Computed values

1. ordered BeHg0.5Zn0.5Te2 (space group Pmm2): r²SCAN formation energy -0.38 eV per atom
2. HfZrTaNbGe2 (space group C2/c): r²SCAN+SOC density of states within about 0.4 eV of the Fermi level 0.471 states/eV per atom
3. YZrAs (space group I4/mmm): LDA density of states within about 0.4 eV of the Fermi level 0.769 states/eV per atom
4. delafossite CuAlO2 (space group R-3m): PET-OMat-S (machine-learned potential) volume 10.2 Å³ per atom [experiment: volume 10.04 Å³/atom (diffraction)]
5. SrCu2Sn (space group R-3m): SCAN density of states within about 0.2 eV of the Fermi level 0.278 states/eV per atom, mean Fermi velocity 7.686 10⁵ m/s
6. 1T-tin(IV) selenide (space group P-3m1), +1.12% shear strain between [11-20] and [0001]: HSE06+D3 mean distance to the nearest neighbour 2.697 Å, shortest distance from Se to its first shell of neighbours 2.697 Å, longest distance from Se to its first shell of neighbours 2.701 Å
7. LaBiCu2O2Te2 (space group P4mm): vdW-DF-cx density of states within about 0.2 eV of the Fermi level 0.106 states/eV per atom
8. akimotoite (magnesium metasilicate), +6.75% shear strain between [11-20] and [0001]: HSE (remark: without LO-TO splitting) highest zone-center phonon frequency 842 cm⁻¹ [experiment: unstrained MgSiO3 (R-3): highest zone-centre phonon 802 cm⁻¹ (powder, 293 K, Raman spectroscopy)]
9. Ca2SSe (space group R-3m), -1.5% uniaxial strain along [0001]: GGA-PBEsol volume 23.6 Å³ per atom
10. K2SbO3F (space group I4mm): GGA-PBEsol (remark: without LO-TO splitting) highest zone-center phonon frequency 686 cm⁻¹
11. HgTa2O6 (space group Imm2): r²SCAN formation energy -2.46 eV per atom
12. La2NiO2 (space group I4/mmm), on the lattice of La2NiN2: GGA-PBEsol lowest optical phonon at the zone centre (negative if imaginary) 96.45 cm⁻¹